Simulation summary

PBEsol+DMFT run on Ga4ZnMn5 (No. 123), Ge_Ga defect (site 1 of 2), 12.5% Ge finished: largest long-lived d-shell local moment in the paramagnetic state = 2.674 μ_B, maximum short-time (τ = 0) d-shell moment = 3.038 μ_B
HSE06 hybrid DFT run on MgZn2S2Te (P3m1), neutral Mg vacancy, 54-atom cell (remark: doubtful: the k-mesh, or the interpolation on it, may be too coarse) finished: computed max. energy gap near EF = 1.457 eV, total spin magnetic moment of the cell = 2 μ_B, maximum local spin moment = 0.156 μ_B
r2SCAN+SOC run on CsNa2F3 (Immm), (010) surface, 6.9 Å film finished: CBM depth below vacuum = 0.62 eV
DFT (PBEsol) run on Ga4BAs3Sb2(11-20) surface (No. 160), 4.0 Å film finished: computed band-gap energy = 1.25 eV
HSE06 hybrid DFT run on W2PtAl3 (R-3m) finished: electronic DOS in a window of about ±0.4 eV centered on the Fermi energy = 0.301 states/eV per atom, Voigt–Reuss–Hill shear modulus = 134.5 GPa, Young's modulus E in the Hill approximation = 333.5 GPa, elastic stiffness c11 = 371.9 GPa, elastic stiffness c12 = 116.6 GPa, elastic stiffness c13 = 114.0 GPa
r2SCAN-L run on CaSc4Ga5 (P4/mmm) (remark: doubtful: it includes the strain energy of another functional's geometry) finished: E_form = -0.56 eV atom⁻¹
MACE-MPA-0+D3(BJ) (machine-learned potential) run on UO2Br (No. 63) finished: volume per atom = 20.7 Å³/atom; vs experiment: volume = 20.63 Å³/atom (diffraction)
MS0 run on WNb4HfC4 (No. 2) finished: electronic DOS in a window of about ±0.4 eV centered on the Fermi energy = 0.401 states/eV per atom
DFT (PBEsol) run on Rb2K2BeAs2, (11-20) film, about 8 Å thick (on the ordered crystal's own axes), with Zn for the outermost Be finished: CBM depth below vacuum = 2.53 eV
MN12-L run on Ni6Ti5Mg (No. 12) finished: electronic DOS in a window of about ±0.4 eV centered on the Fermi energy = 0.919 states/eV per atom
r2SCAN meta-GGA run on Mg2InBi (Pmmn), (100) surface, 8.0 Å film (remark: doubtful) finished: electronic DOS in a window of about ±0.2 eV centered on the Fermi energy = 0.379 states/eV per atom
DFT (PBEsol) run on MgCaSb (No. 139), Hf_Ca defect, 1 in 18 (remark: doubtful) finished: ΔE_sub = 1.75 eV